[SevenNet-l3i5 (machine-learned potential)] SnSiO4 [F-43m]: polycrystalline shear modulus in the Voigt-Reuss-Hill approximation = 21.02 GPa, E_Hill = 58.88 GPa, elastic modulus C11 = 112.9 GPa, elastic modulus C12 = 91.07 GPa, elastic modulus C44 = 32.55 GPa, highest Γ-point phonon frequency of the simulation cell = 1042 cm⁻¹
[LAK] Co2Zn2O2TeSe [P3m1], SL with (m, n) = (1, 1): magnetization M = 0.70 μ_B/atom
[LAK] CsSnBrCl2 [P4/mmm]: effective mass of electrons = 0.13 m_0
[DFT (PBEsol)] Be8Cu2MgCd [P-4m2], SL with (m, n) = (1, 1) (remark: doubtful: it includes the strain energy of another functional's geometry): ΔHf = 0.01 eV per atom
[DFT (r2SCAN)] NaTaO3 [Amm2]: ρ_calc = 6.784 g/cm³, avg. NN distance rNN = 2.075 Å, a-axis lattice constant = 3.944 Å, cell length b = 5.585 Å, cell length c = 5.600 Å, mean separation ⟨d⟩ between tantalum and its 6 closest neighbors = 1.977 Å; vs expt.: NaTaO3 (Pnma): density = 7.127 g/cm³ (single crystal)
[PBEsol+D3(BJ)] Na2Zn3Te4 [P-43m]: calculated band-gap energy = 1.07 eV
[DFT (r2SCAN)] TiVSiGe [Pmmm], SL with (m, n) = (2, 2): near-Fermi-level density of states (DOS, window half-width ≈ 0.4 eV) = 0.567 states/eV per atom
[PBE+D3(BJ)] TiS2, 2D form, bilayer, 180° twist, S on top of Ti: a-axis lattice constant = 3.362 Å, avg. NN distance rNN = 2.412 Å, thickness between the outermost atoms = 8.593 Å, centre-to-centre interlayer spacing = 5.724 Å
[DFT (PBE)] TiTaRu2 [P4/mmm]: ΔHf = -0.53 eV per atom
[r2SCAN+D4] Ag [Fm-3m]: near-Fermi-level density of states (DOS, window half-width ≈ 0.4 eV) = 0.253 states/eV per atom, Drude plasma energy ħω_p averaged over directions = 9.383 eV, directionally averaged resistivity–mean free path product = 8.443 10⁻¹⁶ Ω m²; vs expt.: plasma energy = 8.81 eV
[MACE-MPA-0 (machine-learned potential)] ScInB2O6 [R32], SL with (m, n) = (2, 2): ΔHf = -2.70 eV per atom
[revPBE+D3(BJ)+SOC] CdI2, 2D form: conduction band minimum below the vacuum level = 3.67 eV
[RPBE+D3] Bi2Te3, sheet, two layers, turned 180°, Te over Te: calculated band-gap energy = 0.90 eV
[DFT (PBE)] Fe2CuPtNi4 [P2/m], SL with (m, n) = (2, 2): ΔHf = -0.02 eV per atom
[WC] AlGaNAs [P3m1]: calculated band-gap energy = 0.00 eV
[PW91] RuOs [P-6m2], SL with (m, n) = (3, 3): near-Fermi-level density of states (DOS, window half-width ≈ 0.4 eV) = 0.758 states/eV per atom
[PET-MAD-S 1.6 (machine-learned potential)] In4P2SbAs [Pmm2], SL with (m, n) = (2, 2): mean atomic volume = 28.5 Å^3/atom
[PBE+D3(BJ)] GaSe, 2D form: conduction band minimum below the vacuum level = 3.80 eV
[LDA (VWN)] AlVSe2S2 [Pm], 1 + 1 superlattice: calculated band-gap energy = 0.00 eV
[DFT (PBEsol)] ScInN2 [P3m1], SL with (m, n) = (1, 1): effective mass of electrons = 0.20 m_0
[DFT (PBE)] VWSi2C4 [P3m1], SL with (m, n) = (1, 1): ρ_calc = 6.161 g/cm³, avg. NN distance rNN = 1.925 Å, a-axis lattice constant = 3.109 Å, cell length c = 10.92 Å, mean separation ⟨d⟩ between tungsten and its 4 closest neighbors = 2.077 Å, mean separation ⟨d⟩ between vanadium and its 4 closest neighbors = 1.954 Å
[BLYP] RbKNb2O6 [Pma2], SL with (m, n) = (2, 2) (remark: doubtful): effective mass of electrons = 0.51 m_0
[DFT-LDA] Cs2CdPbF6 [Fm-3m], SL with (m, n) = (1, 1): ΔHf = -2.61 eV per atom
[PBE+D3(BJ)] WS2, sheet, two layers, parallel, S over S: ionisation energy = 5.50 eV
[rev-vdW-DF2] MnSTe [P2/m]: mean separation ⟨d⟩ between tellurium and its 3 closest neighbors = 2.671 Å
[rev-vdW-DF2] Ga2TeSe, 2D form, two stacked monolayers, same orientation, tellurium over hollow sites (remark: doubtful): ionisation energy = 5.68 eV
[DFT (PBEsol)] bcc Fe [Im-3m]: mean atomic volume = 10.8 Å^3/atom; vs expt.: volume = 11.64 Å³/atom (10 K, diffraction)
[DFT (PBEsol)] HfZrC2 [C2/m]: ρ_calc = 9.773 g/cm³, avg. NN distance rNN = 2.314 Å, a-axis lattice constant = 10.88 Å, cell length b = 3.280 Å, cell length c = 5.681 Å, lattice angle β of the conventional cell = 100.0 degrees
[PET-OMAD-S (machine-learned potential)] HfTiZr2N4 [P-6m2], SL with (m, n) = (1, 1): ΔHf = -1.88 eV per atom
[SevenNet-0 (machine-learned potential)] Pb2GeSi [P-4m2]: ΔHf = 0.46 eV per atom
[DFT-LDA] PtTe2, 2D form: conduction band minimum below the vacuum level = 4.33 eV
[DFT-LDA] IrCo2Pt [C2/m]: near-Fermi-level density of states (DOS, window half-width ≈ 0.4 eV) = 1.387 states/eV per atom, spin polarization P close to the Fermi level = -20.09 %, maximum site-projected spin moment = 1.581 Bohr magnetons